Calculated properties

* BaCu2Sb2 (P4/nmm): r2SCAN density of states within about 0.2 eV of the Fermi level 0.342 states/eV per atom
* Mo<sub>3</sub>Si<sub>5</sub>Ge (C2): HSE06 theoretical smallest direct gap 1.046 eV
* CoV<sub>7</sub> (I4/mmm): PBEsol elastic constant C33 340.3 GPa, elastic constant C44 54.29 GPa, Poisson's ratio (Hill average) 0.350, longitudinal speed of sound in a polycrystal 6.629 km/s, transverse speed of sound in a polycrystal 3.183 km/s, elastic Debye temperature 459.9 K
* SnZn<sub>6</sub> (R-3m), using the Ag<sub>6</sub>Sn cell parameters: LAK density of states within about 0.2 eV of the Fermi level 0.346 states/eV per atom
* CrAu2 (Pnma), at 6 GPa: PBEsol longest distance from Au to its first shell of neighbours 2.855 Å, change in volume -3.558 %
* TaNiF<sub>6</sub> (Fm-3m): PBEsol density of states within about 0.2 eV of the Fermi level 1.139 states/eV per atom, spin polarisation near the Fermi level -69.44 %, largest spin moment on one atom 1.065 μB
* NiGe<sub>2</sub> (Cmce): PBEsol volume 14.7 Å³ per atom
* AlPd<sub>6</sub>Hf (Cmmm), Cmmm configuration: r2SCAN formation energy -0.76 eV per atom
* Sn<sub>4</sub>Pd<sub>2</sub>Ni (Cm), biaxial ε<sub>∥</sub> = -1.5%, (010) plane: r2SCAN lattice constant a 12.45 Å, lattice constant b 4.244 Å, lattice constant c 5.330 Å, density 9.098 g/cm³, mean distance to the nearest neighbour 2.676 Å, shortest distance from Ni to its first shell of neighbours 2.650 Å
* half-Heusler NiTiGe (F-43m): LDA lowest optical phonon at the zone centre (negative if imaginary) 250.7 cm⁻¹
* PtNbS<sub>4</sub> (P2/m): LAK (remark: doubtful: it includes the strain energy of another functional's geometry) formation energy -0.68 eV per atom
* ordered Hf<sub>0.75</sub>Zr<sub>0.25</sub>S<sub>2</sub> (R-3m), +1.2% uniaxial strain parallel to [1-100]: rev-vdW-DF2 mean electron effective mass 0.45 electron masses
* Kr (P6<sub>3</sub>/mmc): r²SCAN+D3(BJ) volume 46.3 Å³ per atom
* perovskite MgGeO<sub>3</sub>: SG4 volume 9.2 Å³ per atom [measured: MgGeO3 (C2/c): volume 10.88 Å³/atom (293 K, diffraction)]
* SnPtS4 (P-4m2): PET-OMat-S (machine-learned potential) volume 22.8 Å³ per atom
* A15 IrTi<sub>3</sub> (Pm-3n): r²SCAN+SOC theoretical band gap 0.00 eV [measured: band gap 0 eV (A15, a metal, no gap)]
* FeMn<sub>2</sub>As (F-43m): PBEsol bulk modulus 236 GPa
* Cr<sub>2</sub>OSBr<sub>2</sub> (Pmmn): LDA largest spin moment on one atom 3.267 μB
* V2Ru4ZnSi (P4/nmm), +4.5% biaxial strain in the (100) plane, other dimensions held: SG4 theoretical band gap 0.00 eV
* ordered Hf<sub>0.25</sub>Ti<sub>0.75</sub>Se<sub>2</sub> (C2/m), at a pressure of 2 GPa: WC density of states within about 0.4 eV of the Fermi level 0.290 states/eV per atom
* C<sub>6</sub>H<sub>8</sub>O<sub>4</sub> (P1), at a pressure of 1 GPa: rVV10 hole mass (harmonic mean over directions) 4.264 m_e
* Cu2MnGeS4 (I-42m), +2% biaxial strain in the (001) plane: SCAN net magnetic moment 0.62 μB per atom
* In<sub>3</sub>Ga<sub>3</sub>P<sub>2</sub>Sb<sub>4</sub> (Cm): PET-OMAD-S (machine-learned potential) elastic Debye temperature 226.8 K
* Cs4Pd2Te3Se (C2/m), Cm order with 0% unlike pairs: MACE-MPA-0 (machine-learned potential) transverse speed of sound in a polycrystal 1.035 km/s, elastic Debye temperature 103.1 K
* ordered CdS<sub>0.5</sub>Se<sub>0.5</sub> (R3m): optPBE-vdW volume 23.0 Å³ per atom
* LaY2RhPd2Al3 (Amm2): PET-OMat-S (machine-learned potential) volume 20.6 Å³ per atom
* Ru<sub>5</sub>ZrSi<sub>4</sub> (P4/mmm): optB88-vdW theoretical band gap 0.00 eV
* SnC (R3m): PBEsol volume 15.9 Å³ per atom
* C<sub>18</sub>H<sub>10</sub>Cl<sub>2</sub>N<sub>2</sub> (P2<sub>1</sub>/c): HISS theoretical band gap 3.17 eV
* ZnAgCr<sub>4</sub>Se<sub>8</sub> (F-43m): r2SCAN density of states within about 0.4 eV of the Fermi level 0.305 states/eV per atom, spin polarisation near the Fermi level 48.88 %, shear modulus (Hill average) 21.96 GPa, Young's modulus (Hill average) 60.03 GPa, elastic constant C11 99.86 GPa, elastic constant C12 62.57 GPa
* ZrHfSeS<sub>5</sub> (Pm): rev-vdW-DF2 lowest optical phonon at the zone centre (negative if imaginary) 67.05 cm⁻¹
* SnO (Pca2<sub>1</sub>), +1.5% uniaxial strain parallel to [100]: rev-vdW-DF2 mean electron effective mass 0.54 electron masses